DFT results

crystal	symmetry	case	experimental value	functional	remark	result
lithium osmium fluoride LiOsF<sub>6</sub>	R-3	-	-	DFT-r2SCAN	-	net magnetization 0.38 Bohr magnetons per atom
ruthenium platinum phosphide RuPtP	F-43m	-	-	r2SCAN+SOC	-	mean density of states in a window of roughly ±0.2 eV centred on E<sub>F</sub> 0.334 states/eV per atom; avg. Fermi velocity v<sub>F</sub> 8.559 10⁵ m/s
PbCsCO<sub>3</sub>F	P-6m2	biaxial ε<sub>∥</sub> = +1%, (0001) plane	unstrained PbCsCO3F (P-6m2): volume = 18.35 Å³/atom (293 K, diffraction)	PET-OMat-S (machine-learned potential)	-	V/N 19.1 Å³ per atom
Al<sub>4</sub>CN<sub>2</sub>O	I-42m	at p = 9 GPa	-	DFT-r2SCAN	-	lowest ω<sub>opt</sub>(Γ) (< 0 if imaginary) 321.4 cm-1; direction-averaged lattice contribution to the thermal conductivity at 300 K 137.8 W/(m K); in-plane (⊥ c) lattice thermal conductivity at 300 K 139.2 W/(m K); c-axis phonon thermal conductivity κ<sub>ph</sub> at T = 300 K 135.0 W/(m K); mean κ<sub>lat</sub> of the monoisotopic crystal at T = 300 K 138.0 W/(m K)
Rh2CuIn3	Cmmm	-	-	DFT (LDA)	doubtful: it includes the strain energy of another functional's geometry	ΔE<sub>f</sub> -0.25 eV/atom
intermetallic CaNi<sub>2</sub>Cd	R-3m	in the BaNi<sub>2</sub>Cd lattice	-	DFT-r2SCAN	without LO-TO splitting	highest optical phonon frequency at Γ 223 cm-1
strontium aluminum nitride SrAlN	P4/nmm	-	-	DFT-HSE06	-	mean density of states in a window of roughly ±0.2 eV centred on E<sub>F</sub> 0.152 states/eV per atom
intermetallic ZrIn<sub>2</sub>Ga	I4/mmm	-	-	TPSS	-	mean density of states in a window of roughly ±0.2 eV centred on E<sub>F</sub> 0.303 states/eV per atom; avg. Fermi velocity v<sub>F</sub> 7.215 10⁵ m/s
Zn<sub>2</sub>BeSTe<sub>2</sub>	P6<sub>3</sub>mc	biaxial ε<sub>∥</sub> = -3%, (11-20) plane	-	DFT-r2SCAN	-	theoretical lowest direct bandgap 0.915 eV
intermetallic BaCa<sub>2</sub>Zn<sub>2</sub>	Cmmm	-	-	HISS	-	elastic-constant Debye temperature T<sub>D</sub> 205.6 K
magnesium nitride Mg<sub>3</sub>N<sub>2</sub>	P6<sub>3</sub>/mmc	-	-	PBEsol+D3(BJ)	-	V/N 12.2 Å³ per atom
TiCuGe	P4/nmm	-	-	DFT-HSE06	doubtful: it includes the strain energy of another functional's geometry	ΔE<sub>f</sub> -0.48 eV/atom
Ru4CuPtAl6	C2/m	-	-	DFT-HSE06	-	mean density of states in a window of roughly ±0.4 eV centred on E<sub>F</sub> 0.139 states/eV per atom; highest Γ-point phonon frequency of the simulation cell 371.9 cm-1
intermetallic Nb<sub>4</sub>VRu	P4/mmm	-	-	SevenNet-0 (machine-learned potential)	-	V/N 16.9 Å³ per atom
intermetallic Ta<sub>10</sub>VMo	I4/mmm	-	-	DFT-HSE06	-	theoretical energy band gap 0.00 eV
ZnCd<sub>2</sub>SeTe<sub>2</sub>	I-4m2	-	-	DFT-r2SCAN	-	crystallographic density D<sub>x</sub> 5.608 g/cm3; mean nearest-neighbour distance 2.668 Å; lattice parameter along the a axis 4.429 Å; lattice constant c 18.84 Å; mean distance d<sub>avg</sub> of the 4 nearest atoms from the Cd site 2.744 Å